First-principles data

Within PBEsol, cadmium hafnate (space group R3c, rhombohedral) is found to have a cell length a of 5.522 Å and a c of 14.32 Å.

Within HSE06@PBE, an atomically thin sheet of ordered InTe0.5Se0.5 (space group R3m, rhombohedral) (3-layer) (remark: doubtful) is found to have a conduction band minimum below the vacuum level of 4.09 eV.

Within LDA, TiMoPt2Ni2 (space group Cm, monoclinic) (remark: doubtful: it includes the strain energy of another functional's geometry) is found to have a formation energy from the elements of -0.50 eV atom⁻¹.

Within r²SCAN, a neutral titanium interstitial in beta-bismuth tetratitanate (supercell of 34 atoms) (remark: doubtful: the moment doesn't fit the electron count, so bands are partly filled on this k-mesh) is found to have a total spin magnetic moment of the cell of 1.857 μ_B and a largest local spin magnetic moment μ_spin of 0.326 μ_B.

Within PBEsol, a ZrGeSi(110) slab (space group F222, orthorhombic) (slab thickness = 8.9 Å) is found to have an E_surf of 2.08 J/m².

Within SCAN, NbSiC2 (space group P3m1, trigonal) is found to have a near-Fermi-level density of states (DOS, window half-width ≈ 0.4 eV) of 0.242 states/eV per atom.

A neutral vacant titanium site (next to 1 Hf, 3 Ti and 12 W) in HfZrTi2W8 (space group P3m1, trigonal) (pure-element reservoirs, 36-atom supercell) was studied in SevenNet-0 (machine-learned potential), where its energy of formation equals 4.54 eV.

In3Al2GaZn3O12 (space group Cm) was studied in PBE+D3 (remark: doubtful: it includes the strain energy of another functional's geometry), where its formation energy from the elements equals -1.95 eV atom⁻¹.

a titanium orthosilicate(110) slab (space group Imm2, orthorhombic) (slab thickness = 4.9 Å) was studied in PBEsol, where its calculated minimum vertical band gap equals 0.601 eV.

Within r²SCAN, the (11-20) surface of Pb5S3Se2 (space group R-3m) (4.2 Å film) is found to have a calculated minimum vertical band gap of 1.981 eV.

a trigonal tellurium(0001) slab (space group P3121, trigonal) (slab thickness = 8.0 Å) was studied in PBEsol, where its E_vac − EF equals 4.99 eV. Measurements on Te (hexagonal, P3121) find a work function of 4.95 eV.

Within PBE, a cubic aluminium phosphide(110) slab (slab thickness = 5.8 Å) is found to have a calculated energy gap of 0.44 eV. In experiments on bulk AlP (F-43m), the band gap is 2.45 eV (300 K, indirect absorption edge).